r2SCAN meta-GGA predicts that LiBe15C8 (F-43m) has a volume of 7 Å³/atom.
r2SCAN meta-GGA gives rhombohedral Ti2InC (R-3m) a volume of 15 Å³/atom.
r2SCAN meta-GGA predicts that trigonal Sc3SeS2 (P-3m1) has a volume of 19 Å³/atom.
r²SCAN+U predicts that monoclinic Nb6V3O11 (C2/m) has a volume of 12 Å³/atom.
r²SCAN+rVV10 predicts that cubic Sr4Bi3 (I-43d) has a volume of 37 Å³/atom. When it is measured, the volume is 36.81 Å³/atom (diffraction).
HSE06 hybrid DFT predicts that monoclinic KMgAlAs2 (P2/m) has a volume of 25 Å³/atom.
r2SCAN meta-GGA gives cubic CuBeSi (F-43m) a volume of 13 Å³/atom.
HSE06 hybrid DFT gives rhombohedral SrCdSnGeO6 (R3) a volume of 13 Å³/atom.
r²SCAN+rVV10 gives GeSiB5 (C2/m) a volume of 11 Å³/atom.
r2SCAN meta-GGA predicts that trigonal Ti3Ru3AsP2 (P3) has a volume of 14 Å³/atom.
r²SCAN+rVV10 predicts that orthorhombic PF3 (Pnma) has a volume of 16 Å³/atom.
r2SCAN meta-GGA predicts that orthorhombic LaMn2NTe2 (Pmmn) has a volume of 25 Å³/atom.
r²SCAN+D4 gives cubic NbV (Fd-3m) a volume of 16 Å³/atom.
r2SCAN meta-GGA gives Al2Ti5N8H2 (P-3m1) a volume of 10 Å³/atom.
r2SCAN meta-GGA predicts that tetragonal SrMg2InGaN4 (P42/m) has a volume of 14 Å³/atom.
DFT (PBEsol) predicts that hexagonal CoGe (P-62m) has a volume of 13 Å³/atom.
r²SCAN+rVV10 gives RbO2 (I4/mmm) a volume of 19 Å³/atom. Measurements on it find a volume of 21.23 Å³/atom (diffraction).
HSE06 hybrid DFT predicts that LaAlTeO6 (P-6c2) has a volume of 13 Å³/atom.
r²SCAN+rVV10 gives monoclinic Cs3AsTe3 (P21/c) a volume of 46 Å³/atom.
HSE06 hybrid DFT predicts that orthorhombic CsSn3Sb3 (Pnma) has a volume of 38 Å³/atom.
r2SCAN meta-GGA gives rutile-type IrO2 a volume of 11 Å³/atom. As measured, it has a volume of 10.68 Å³/atom (diffraction).
r2SCAN meta-GGA predicts that cubic Ba2BiHfO6 (Fm-3m) has a volume of 16 Å³/atom.
r2SCAN meta-GGA predicts that cubic TiRh2Be (Fm-3m) has a volume of 13 Å³/atom.
HSEsol predicts that rhombohedral GaS (R-3m) has a volume of 22 Å³/atom. As measured, GaS (P63/mmc) has a volume of 21.57 Å³/atom (diffraction).
HSE06 hybrid DFT predicts that TeO3 (R-3c) has a volume of 12 Å³/atom. In experiments on it, the volume is 11.27 Å³/atom (diffraction).
r2SCAN meta-GGA gives MgAs4 (P21/c) a volume of 23 Å³/atom. Experiment gives MgAs4 (P41212) a volume of 22.91 Å³/atom (diffraction).
r2SCAN meta-GGA predicts that orthorhombic Nb2BN (Cmcm) has a volume of 11 Å³/atom.
r2SCAN meta-GGA gives monoclinic Hf3Ta7C6 (Pm) a volume of 14 Å³/atom.
r2SCAN meta-GGA gives orthorhombic AgCdVO4 (Pnma) a volume of 13 Å³/atom. Experiment gives AgCdVO4 (Pnma) a volume of 13.29 Å³/atom (diffraction).
r²SCAN+rVV10 gives tetragonal Cd2PI (I-42d) a volume of 32 Å³/atom.
rev-vdW-DF2 predicts that TiMoS4 (P-3m1) has a volume of 18 Å³/atom.
r2SCAN meta-GGA predicts that Ba2Sr2Ga3Al3O12Te (P23) has a volume of 19 Å³/atom.